(010) orthorhombic Al3 As1 B1 P3 surface (Pmm2, no. 25), 9.3 Å film; hybrid DFT (HSE06); calculated VBM–CBM gap 0.7 eV
(001) cubic Mo1 Nb1 surface (Fd3̄m, no. 227), 12.8 Å film; hybrid DFT (HSE06); calculated VBM–CBM gap 0.0 eV
(101̄1) rhombohedral Ag2 As2 Ca1 Li2 surface (R3̄m, no. 166), 11.2 Å film; HISS; calculated VBM–CBM gap 0.9 eV
Sr6MgAg (I4/mmm), (100) surface, 11.4 Å film; hybrid DFT (HSE06); calculated VBM–CBM gap 0.0 eV
rhombohedral Al4 As3 Ga1 N2 (R3m, no. 160); HISS; calculated VBM–CBM gap 0.0 eV
Rb2LiAlH6 (Fm-3m), (110) surface, 8.4 Å film; DFT (r2SCAN); calculated VBM–CBM gap 2.6 eV
(110) monoclinic C3 N2 Zr8 surface (C2/m, no. 12), 11.1 Å film; hybrid DFT (HSE06); calculated VBM–CBM gap 0.0 eV
tetragonal Al3 Ni2 Pd1 (P4/mmm, no. 123); DFT-LDA; calculated VBM–CBM gap 0.0 eV
monoclinic ordered Sn₀.₅Ge₀.₂₅Si₀.₂₅ (C2/m, no. 12); DFT (r2SCAN); calculated VBM–CBM gap 0.0 eV
Sc6TeSe (Amm2); HISS+SOC; calculated VBM–CBM gap 0.0 eV
orthorhombic Te (P2₁2₁2₁, no. 19); TASK; calculated VBM–CBM gap 0.8 eV; vs experiment: Te (P3121): band gap 0.33 eV
rhombohedral Ag3 As2 Rb3 (R3̄m, no. 166); DFT-LDA; calculated VBM–CBM gap 1.1 eV
Ni1 Zn3 Zr2, (101̄0)-oriented film, about 9 Å thick (on the ordered crystal's own axes), with Ag for the outermost Zn; DFT (r2SCAN); calculated VBM–CBM gap 0.0 eV
In2 Pt1, (101)-oriented film, about 11 Å thick, with Cd for the outermost In; rev-vdW-DF2; calculated VBM–CBM gap 0.0 eV
powellite (CaMoO₄), (001) surface, 5.7 Å film; hybrid DFT (HSE06); calculated VBM–CBM gap 5.1 eV; vs experiment: bulk CaMoO4 (I41/a): band gap 4.76 eV (single crystal, optical absorption edge)
(110) B2 PtAl surface, 10.8 Å film; vdW-DF-cx; calculated VBM–CBM gap 0.0 eV; vs experiment: bulk PtAl (P213): band gap 0 eV (a metal, no gap)
tetragonal ordered Hf₀.₅Zr₀.₅CoNiIn (P4̄m2, no. 115); HSE12s; calculated VBM–CBM gap 0.0 eV
InGaAlAs3 (P3m1), (11-20) surface, 6.2 Å film; DFT (PBEsol); calculated VBM–CBM gap 0.3 eV
(100) tetragonal Ga1 Ni2 V1 surface (I4/mmm, no. 139), 5.9 Å film; HSEsol; calculated VBM–CBM gap 0.0 eV
monoclinic Fe3 Mn1 Ni2 (C2/m, no. 12); DFT (r2SCAN); calculated VBM–CBM gap 0.0 eV
monoclinic Cr1 Hf1 N3 Ta1 (C2/m, no. 12); HISS; calculated VBM–CBM gap 0.0 eV
BaScAu (P4/nmm), (100) surface, 9.6 Å film; BEEF-vdW; calculated VBM–CBM gap 0.0 eV
monoclinic Ge1 H3 K1 (P2₁/m, no. 11); DD-RSH-CAM; calculated VBM–CBM gap 4.2 eV
(110) cubic Ag1 La1 Y1 Zn1 surface (F4̄3m, no. 216), 15.5 Å film; HSEsol; calculated VBM–CBM gap 0.0 eV